Mg2AgO6Br (R3) by EV93 → mean density of states in a window of roughly ±0.2 eV centred on E_F 0.923 states/eV per atom
HgSe (P3221) by DFT-PBEsol → volume 25.4 Å³/atom [lab value: HgSe (F-43m): volume 27.98 Å³/atom (diffraction)]
corundum-type Ga2O3, ε_biax = -1.2% in the (10-10) plane by DFT-HSE06 → volume 9.5 Å³/atom [lab value: unstrained Ga2O3 (C2/m): volume 10.44 Å³/atom (273 K, diffraction)]
TiNbMo3Al3 (Pmm2) by rSCAN → mean density of states in a window of roughly ±0.2 eV centred on E_F 0.631 states/eV per atom
CaPt2GaSi (P4/nmm) by DFT-HSE06 (remark: doubtful: it includes the strain energy of another functional's geometry) → formation energy per atom -1.02 eV atom⁻¹
stannite Cu2HgGeS4 (I-42m), -2% uniaxial strain along [100] by DFT-PBEsol → volume 19.4 Å³/atom [lab value: unstrained Cu2HgGeS4 (I-42m): volume 19.84 Å³/atom (diffraction)]
Pd2InSn (P4/mmm) by MACE-MPA-0 (machine-learned potential) → formation energy per atom -0.30 eV atom⁻¹
In2Al5As6Sb (R3m), +0.75% [1-100] uniaxial strain by PET-MAD-S 1.6 (machine-learned potential) → strain-induced change in total energy 0.373 meV atom⁻¹, stress along the uniaxial loading direction (positive for tension) 0.641 GPa
AlGa3P2As2 (R3m) by DFT-HSE06 → theoretical minimum direct band gap 1.983 eV
PbHg4S3Se2 (C2/m) by PET-OMAD-S (machine-learned potential) → VRH shear modulus G 19.32 GPa, Young's modulus (Voigt–Reuss–Hill average) 52.96 GPa, Poisson's ratio (Hill) 0.370, aggregate compressional wave velocity V_P 3.150 km/s, isotropic aggregate V_S 1.430 km/s, Debye temperature derived from elastic moduli 170.8 K
RbTiBr3 (P63/mmc), ε_biax = -0.8% in the (11-20) plane by DFT-r2SCAN → theoretical E_g 0.00 eV
Cr4SnS8 (F-43m), parallel spin configuration by r²SCAN-L → maximum local spin moment 2.927 Bohr magnetons